Calculated properties

PET-OMAD-S (machine-learned potential) predicts that Ag8Ge [I4/mmm] has an elastic constant C44 of 42.63 GPa, a Poisson's ratio (Hill average) of 0.368, a longitudinal speed of sound in a polycrystal of 3.774 km/s, a transverse speed of sound in a polycrystal of 1.727 km/s and an elastic Debye temperature of 226.7 K.

DFT (r2SCAN) predicts that Zr2IrRu3 [R-3m] (+1.5% biaxial strain in the (0001) plane) has a strain normal to the (0001) plane of -1.359 %.

r2SCAN+D3(BJ) gives VI5 [P-1] (at 6 GPa) a density of states within about 0.4 eV of the Fermi level of 0.720 states/eV per atom, a spin polarisation near the Fermi level of 40.38 % and a largest spin moment on one atom of 1.428 μB.

rVV10 predicts that PtMnFe2 [Fm-3m] has a volume of 13.5 Å³ per atom.

In the lab, TaSe2 (P63/mmc) shows a band gap of 0 eV (a metal, no gap). r2SCAN+D3(BJ) gives 2H-tantalum diselenide a theoretical band gap of 0.00 eV.

DFT-PBEsol predicts that CuSrO2 [Cmcm] (+1% uniaxial strain along [010]) has a net magnetic moment of 0.04 μB per atom.

WC predicts that gallium vanadate [I4_1/amd] has a theoretical band gap of 3.11 eV.

DFT-PBEsol predicts that Hf2OCl5 [I4/mmm] (+1% biaxial strain in the (001) plane) has a density of states within about 0.2 eV of the Fermi level of 0.321 states/eV per atom, an energy relative to the unstrained cell of 2.435 meV/atom and a mean in-plane stress, positive in tension of 1.517 GPa.

DFT (LDA) gives AlGa2ScN4 [Pm] (+4.5% shear strain between [100] and [010]) a mean electron effective mass of 0.28 electron masses.

vdW-DF-cx predicts that Mn2Fe3Al4 [P-3m1] (at 12 GPa) has a density of states within about 0.2 eV of the Fermi level of 0.993 states/eV per atom, a spin polarisation near the Fermi level of -45.71 % and a largest spin moment on one atom of 2.047 μB.

TPSS predicts that Cd2SrAs2 [P-3m1] (-0.8% uniaxial strain along [0001]) has an energy relative to the unstrained cell of 0.355 meV/atom and a uniaxial stress, positive in tension of -0.533 GPa.

DFT (r2SCAN) predicts that CuLuSb2 [P4/nmm] has a lattice constant a of 4.236 Å, a lattice constant c of 9.798 Å, a density of 9.105 g/cm³ and a mean distance to the nearest neighbour of 2.855 Å.

PET-OMat-S (machine-learned potential) gives AuHf3N [Pm-3m] (-1% biaxial strain in the (110) plane) a volume of 16.9 Å³ per atom.

PBEsol+DMFT predicts that Pd5Pt6Si [Cmmm] has a largest lasting moment of a d shell in the paramagnet of 0.075 μB, a largest instantaneous moment of a d shell of 0.785 μB and a mass enhancement of the quasiparticles of 1.055.

DFT-PBEsol predicts that ScMnC2 [P4/nmm] (remark: without LO-TO splitting) has a highest zone-center phonon frequency of 1171 cm⁻¹.

SCAN+rVV10 predicts that 3C-aluminum nitride (remark: doubtful) has a hole mass (harmonic mean over directions) of 0.683 m_e.

DFT-PBEsol gives Hf4Mn2Fe3Co3 [C2/m] a theoretical band gap of 0.00 eV.

DFT (r2SCAN) gives MnNi7 [Fm-3m] (at 8 GPa) a net magnetic moment of 1.03 μB per atom.

PET-OMat-S (machine-learned potential) gives Pd2Ti2GeSi [Pmc2_1] (remark: without LO-TO splitting) a highest zone-center phonon frequency of 382 cm⁻¹.

hybrid DFT (HSE06) gives Ba2LaRuO6 [R-3] (-0.8% uniaxial strain along [1-100]) a net magnetic moment of 0.30 μB per atom.

MACE-MPA-0 (machine-learned potential) gives Ni3Co3FeMn [Cccm] a volume of 11.3 Å³ per atom.

SevenNet-0 (machine-learned potential) predicts that ZnV2CrN [P4/mmm] has a bulk modulus of 257 GPa.

rev-vdW-DF2 gives Mo2SSe2Te [P3m1] (+2% biaxial strain in the (0001) plane) an energy relative to the unstrained cell of 10.08 meV/atom and a mean in-plane stress, positive in tension of 3.850 GPa.

DFT-PBEsol predicts that Pd2Ni5Mn [I4/mmm] (on the lattice of MnNi5Cu2) has a density of states within about 0.2 eV of the Fermi level of 1.334 states/eV per atom, a spin polarisation near the Fermi level of 4.63 % and a largest spin moment on one atom of 2.702 μB.

DFT-PBEsol predicts that barium metaniobate [Pmma] (+2.4% biaxial strain in the (001) plane, other dimensions held) has an energy relative to the unstrained cell of 17.01 meV/atom and a mean in-plane stress, positive in tension of 7.883 GPa.

DFT (r2SCAN) predicts that GaNi2Mg [Fm-3m] has an elastic constant C44 of 97.50 GPa and a Poisson's ratio (Hill average) of 0.353.

DFT-PBEsol gives Ge3Se2Te [P2/m] a formation energy of -0.17 eV per atom.

MACE-MPA-0 (machine-learned potential) predicts that Sn2CaBa3O9 [P-3m1] has a lowest optical phonon at the zone centre (negative if imaginary) of 19.94 cm⁻¹.

MACE-MPA-0 (machine-learned potential) gives Ir3Ru3ZrHf2Sc3 [Imm2] (-2.25% biaxial strain in the (010) plane) a volume of 16.6 Å³ per atom.

hybrid DFT (HSE06) gives NiFeCaSi2 [I-4m2] a theoretical band gap of 0.00 eV.

SevenNet-0 (machine-learned potential) predicts that Sc4Ru2NiGa [R-3m] has a lowest optical phonon at the zone centre (negative if imaginary) of 64.07 cm⁻¹.

DFT (r2SCAN) gives AlZn2O4 [I4/mmm] a density of states within about 0.2 eV of the Fermi level of 0.705 states/eV per atom.